Computed values

SbO2 [C2/c], with the lattice vectors of BiO2 | HSE06 | theoretical smallest direct gap 2.844 eV [observed: unstrained SbO2 (Pna21): band gap = 3.26 eV (powder, UV-vis absorption at room temperature)]
K2BaMo2O8 [R-3m] | BEEF-vdW | theoretical smallest direct gap 4.630 eV
cubic Na3SbSe4 [I-43m] | ωB97X | theoretical smallest direct gap 6.713 eV
SiGe5 [Imm2] | rSCAN | theoretical smallest direct gap 0.847 eV
Ge3Si [P-4m2], -1.5% [001] uniaxial strain | r2SCAN-L | theoretical smallest direct gap 0.762 eV
Zn2Mg2STe3 [Pmm2] | PBEsol | theoretical smallest direct gap 1.134 eV
Zn3TeN4 [I-42m] | HISS | theoretical smallest direct gap 2.647 eV | hole mass (harmonic mean over directions) 0.465 m_e | shear modulus (Hill average) 80.99 GPa | Young's modulus (Hill average) 208.4 GPa | elastic constant C11 223.3 GPa | elastic constant C12 132.2 GPa
In5GaP5As [P3m1], -2% biaxial strain in the (11-20) plane | HSE06 | theoretical smallest direct gap 0.914 eV
Al2Ga2InAs5 [Cm] | GW (G0W0@HSE06) | theoretical smallest direct gap 1.935 eV
MgSr2Se3 [Immm], with the lattice vectors of Ca2MgSe3 | LDA | theoretical smallest direct gap 2.359 eV
Mg3Cd2HgS6 [P3m1] | HSE06 | theoretical smallest direct gap 2.066 eV
Mg2SiO4 [P-3m1], +3% biaxial strain in the (0001) plane, other dimensions held | rev-vdW-DF2 | theoretical smallest direct gap 4.425 eV [observed: unstrained Mg2SiO4 (forsterite, Pnma): optical gap = 7.5 eV (single crystal, onset of absorption, possibly excitonic, band gap may be higher, optical transmission)]
Mg5SSe4 [Immm] | LAK | theoretical smallest direct gap 2.657 eV
Au2N2C2SO [Pm], under biaxial strain of +3% in the (001) plane | TPSSh | theoretical smallest direct gap 3.121 eV
Cd3MgS4 [P-43m], under biaxial strain of -2.4% in the (001) plane | HSE06 | theoretical smallest direct gap 2.625 eV | energy relative to the unstrained cell 4.900 meV/atom | mean in-plane stress, positive in tension -1.347 GPa
TiZnO3 [R3c], with the lattice vectors of ZnSnO3 | r2SCANh | theoretical smallest direct gap 4.378 eV [observed: unstrained TiZnO3 (R-3): band gap = 3.1 eV]
AuRb4Cl3 [Cmmm], with the lattice vectors of Rb4AuBr3 | HSE06 | theoretical smallest direct gap 3.914 eV
ScLi2BS4 [I-4] | HSE06 | theoretical smallest direct gap 3.836 eV
AcK2SbS4 [P2/m] | DSH | theoretical smallest direct gap 2.769 eV
TaTlRb2Se4 [I-42m] | HSE06 | theoretical smallest direct gap 3.109 eV
SnCd3SeTe3 [R3m] | r2SCAN+D3(BJ) | theoretical smallest direct gap 1.122 eV
B1 InN, -0.5% [111] uniaxial strain | LDA+SOC (remark: doubtful: the gap is so narrow that the bands may be crossed or inverted) | theoretical smallest direct gap 0.960 eV [observed: unstrained InN (P63mc): band gap = 0.7 eV (approximate)]
NbLaBa2O6 [C2/m], +1% [100] uniaxial strain | LC-ωPBE | theoretical smallest direct gap 10.14 eV | energy relative to the unstrained cell 0.819 meV/atom | uniaxial stress, positive in tension 1.635 GPa
VNaOBr3Cl [P1] | DD-PBE0+SOC | theoretical smallest direct gap 1.874 eV